Computed values

Task: estimate the DFT-r2SCAN result for tetragonal Re-Co-Ir compound ReCoIr6 (P4/nmm).
Answer: ρ 20.84 g cm⁻³, E_compound − E_competing phases 7 meV/atom, cohesive energy 6.94 eV/atom and electronic density of states at the Fermi level N(E_F) 0.85 per eV per atom

Task: estimate the DFT-r2SCAN result for Np2Zr3Si4 (P21/c).
Answer: enthalpy of formation -0.82 eV/atom

In the lab, AgReO4 (I41/a) shows a density of 6.933 g/cm³.
Q: What does DFT-PBE give for tetragonal silver rhenium oxide (AgReO4) (I41/a)?
A: The ρ is 6.58 g cm⁻³, the E_compound − E_competing phases is -94 meV/atom and the cohesive energy is 5.10 eV/atom.

Task: estimate the DFT-r2SCAN result for tetragonal Co-Rh-Pt compound Co2RhPt2 (I4mm).
Answer: highest magnetic moment on any atom 2.26 μB, net magnetization 1.02 T, magnitude of the spin polarization at the Fermi level 47 % and energy of the lowest non-ferromagnetic order relative to the ferromagnetic state 13.7 meV per magnetic atom

Q: What does r²SCAN+rVV10 give for rhombohedral cesium sodium scandium chloride (Cs2NaScCl6) (R-3m)?
A: The ρ is 3.16 g cm⁻³, the E_compound − E_competing phases is 13 meV/atom and the cohesive energy is 3.94 eV/atom.

Q: What does DFT-HSE06 give for triclinic InSe6Si2Tl (P1)?
A: The calculated bandgap is 3.23 eV.

Q: What does HSEsol give for Tl4CdF6 (I4/mmm)?
A: The calculated bandgap is 3.69 eV.

Q: What does DFT-r2SCAN give for orthorhombic calcium gold oxide (CaAu2O3) (Pccm)?
A: The magnetization M is 0.00 μB/atom.

Task: estimate the DFT-r2SCAN result for Y6CoTe2 (Amm2).
Answer: magnetization M 0.00 μB/atom

Q: What does r²SCAN+rVV10 give for Zr3Se2Br6 (P-3m1)?
A: The enthalpy of formation is -1.57 eV/atom.

Task: estimate the DFT-r2SCAN result for triclinic FeO4P (P1).
Answer: magnetization M 0.00 μB/atom

Task: estimate the derived from the RPA on formation and cohesion (on PBEsol's orbitals) result for monoclinic lithium gallium silicide (Li6GaSi) (Cm).
Answer: RPA formation energy per Li atom -0.32 eV

In experiments on PS4Tl3 (Pnma), the band gap is 2.2 eV (from P K emission and absorption edges, error 0.3 eV, X-ray emission and absorption).
Q: What does DFT-HSE06 give for tetragonal PS4Tl3 (P-421c)?
A: The calculated bandgap is 2.50 eV.

In experiments on CoCl2 (R-3m), the optical gap is 3.35 eV (single crystal, charge-transfer absorption edge).
Q: What does r²SCAN+rVV10 give for monoclinic cobalt chloride (CoCl2) (Cm)?
A: The calculated bandgap is 1.44 eV.

Q: What does DFT-r2SCAN give for Heusler Co2NbSn?
A: The K_0 is 188 GPa.

Q: What does DFT-r2SCAN give for Rb2NbF6 (P-3m1)?
A: The ρ is 4.15 g cm⁻³ and the cohesive energy is 4.73 eV/atom.